Al19VTe10S20 [P1], (15-1) surface by r2SCAN+rVV10 → surface energy γ 0.8 J/m²
sodium lithium oxide NaLiO [#194], (10-12) facet by DFT (r2SCAN) → surface energy γ 0.9 J/m²
Ba2 O5 Ti1 [#19], (101) facet by DFT (r2SCAN) → surface energy γ 0.6 J/m²
Mg14ZnSn [P-6m2] by DFT (r2SCAN) → mean atomic volume 22 Å³ per atom
chalcopyrite Ga$_{0.5}$Al$_{0.5}$As [#122] by DFT (r2SCAN) → D$_{calc}$ 4.49 g/cc, atomisation energy per atom 3.58 eV/atom
Ti11Hg2Pb2B16 [P-6m2] by DFT (r2SCAN) → mean atomic volume 11 Å³ per atom
Be1 Ge4 Sb2 Ti3 [#63] by DFT (r2SCAN) → formation energy -0.2 eV/atom
C6 Na2 Ni2 O15 [#167] by r2SCAN+U → K$_{0}$ 36 GPa
manganese thorium uranium nitride Mn$_{2}$ThU$_{7}$N$_{16}$ [#123] by DFT (r2SCAN) → formation energy -1.5 eV/atom
Cu2HfSi2S6 [C2] by DFT (r2SCAN) → D$_{calc}$ 4.26 g/cc, energy relative to competing phases 76 meV per atom, atomisation energy per atom 4.58 eV/atom
ordered Cd$_{0.5}$Zn$_{0.5}$Se$_{0.5}$S$_{0.5}$ [#156] by DFT (r2SCAN) → calculated energy gap 1.7 eV [expt.: Cd0.5Zn0.5Se0.5S0.5 (wurtzite, P63mc): band gap 2.45 eV (film, 300 K, optical transmission)]
Li10Mg(PO4)4 [Pm] by hybrid DFT (HSE06) → mean atomic volume 10 Å³ per atom
Ca1 In1 Na1 O4 Sr1 [#13] by hybrid DFT (HSE06) → calculated energy gap 4.3 eV
ordered Mg$_{0.25}$Zn$_{0.75}$O [#63] by DFT (r2SCAN) → mean atomic volume 12 Å³ per atom
Br2 Cl4 K1 Pb1 Rb1 Sn1 [#11] by r2SCAN+rVV10 → magnetization M 0.0 Bohr magnetons per atom
Zr-Zn compound Zr$_{3}$Zn$_{17}$ [#204] by DFT (r2SCAN) → K$_{0}$ 99 GPa
CsCl-type RuSi [#221], (211) facet by DFT (r2SCAN) → surface energy γ 2.0 J/m²
Ge2SiO6 [P42/mnm], (110) surface by DFT (r2SCAN) → surface energy γ 1.2 J/m²
Ba1 Ga1 O6 Sr1 Ta1 [#216], (211) facet by DFT (r2SCAN) → surface energy γ 1.4 J/m²
alpha-GeTe [R3m] by rev-vdW-DF2 → magnetization M 0.0 Bohr magnetons per atom
Mn3FeZnAl3 [P4mm] by DFT (r2SCAN) → K$_{0}$ 107 GPa
F11 N1 Ta2 Zn2 [#15] by hybrid DFT (HSE06) → calculated energy gap 5.0 eV
Mg1 O14 Rb3 Rh3 Sn3 [#1] by DFT (r2SCAN) → magnetization M 0.0 Bohr magnetons per atom
Al2 Br1 I2 P1 [#82] by PBE0 → calculated E$_{g}$^dir 3.67 eV, D$_{calc}$ 3.69 g/cc, energy relative to competing phases 71 meV per atom
titanium vanadium silicide Ti$_{15}$VSi$_{8}$ [#164] by DFT (r2SCAN) → maximum local magnetic moment 0.78 μB, magnetization 0.02 T, Fermi-level spin polarization magnitude 3 %, FM stabilisation energy against the most favourable competing order 9 meV per magnetic atom
Be1 C1 N2 [#36] by r2SCAN+rVV10 → rigidity modulus 95 GPa, E 246 GPa
O3 Sr1 Te1 [#14] by DFT (r2SCAN) → magnetization M 0.0 Bohr magnetons per atom
lanthanum gallium nitride La$_{2}$GaN$_{2}$ [#129] by DFT (r2SCAN) → magnetization M 0.0 Bohr magnetons per atom
Cs13Pd5C12 [R-3] by DFT (r2SCAN) (remark: the magnetic order is undecided) → magnetization M 0.0 Bohr magnetons per atom
calcium gold hafnium oxide CaAu$_{2}$HfO$_{4}$ [#10], (11-1) facet by DFT (r2SCAN) → IP 5.2 eV
calcium tungsten oxide Ca$_{9}$W$_{2}$O$_{9}$ [#129] by DFT (r2SCAN) → formation energy -2.8 eV/atom
Ni2V2O7 [P21/c] by r2SCAN+U → D$_{calc}$ 4.40 g/cc, energy relative to competing phases -5 meV per atom